When ZrTiO4 (alloy, Pbcn) is measured, the band gap is 3.65 eV (diffuse reflectance at room temperature). DFT-HSE06 predicts that ZrTiO4 (space group P2/c) has a theoretical min. direct gap of 5.09 eV.

DFT-r2SCAN gives Be2SnSiAs4 (space group I-4, #82) a bulk elastic modulus of 75 GPa.

DFT-r2SCAN predicts that Zr6N (space group P-31m, #162) has a magnetic moment of 0.0 Bohr magnetons per atom.

DFT-r2SCAN gives Ni5InS2 (space group I4/mmm, #139) an atomic volume of 15 Å³ per atom.

DFT-r2SCAN gives CaTi4SiN3 (space group Cmcm, #63) a modulus of elasticity in shear of 64 GPa and a Young's modulus E of 163 GPa.

DFT-r2SCAN predicts that a (30-31) slab of YFe3Si2 (space group P6/mmm, #191) has a surface energy per unit area of 2.0 J/m^2.

r2SCAN+U gives Ba2NiIrO6 (space group I4/mmm, #139) a maximum on-site magnetic moment of 1.74 Bohr magnetons, a magnetic polarization J of 0.00 T and a ferromagnetic stabilization energy relative to the lowest competing magnetic order of -20 meV per magnetic atom.

DFT-r2SCAN predicts that LiCu2Cd4Ga3S10 (space group C2, #5) has an enthalpy of formation of -0.8 eV per atom.